Computed values

| Crystal | Space group | measured | Theory | Result |
|---|---|---|---|---|
| Si1 Te1 | Cmc21 | - | DFT-HSE06 | calculated least direct gap 1.08 eV |
| Be1 Mg1 P4 Si2 | I-4 | - | DFT-r2SCAN | calculated least direct gap 1.57 eV |
| rhombohedral LaFeO3 | - | LaFeO3 (orthorhombic perovskite, Pbnm setting, Pnma): density 6.656 g/cm³ (X-ray density) | DFT-HSE06 | calculated least direct gap 3.73 eV; density 6.69 g/cm³; energy above competing phases 8 meV/atom |
| RbK(OH)2 | I4/m | - | DFT-HSE06 | calculated least direct gap 5.98 eV |
| As4 Cd1 Ga2 Si1 | I-42m | - | DFT-HSE06 | calculated least direct gap 1.17 eV |
| Ca5 Co3 O16 Si4 | P-1 | - | r2SCAN+U | calculated least direct gap 3.64 eV |
| Gd3CuO6 | P-1 | - | DFT-HSE06 | calculated least direct gap 2.50 eV |
| alpha-MoTe2 | - | smallest direct gap 1.06 eV (roughly, as the A exciton's energy, at an unstated temperature, by spectroscopic ellipsometry, on exfoliated multilayer flakes) | DFT-HSE06 | calculated least direct gap 1.41 eV |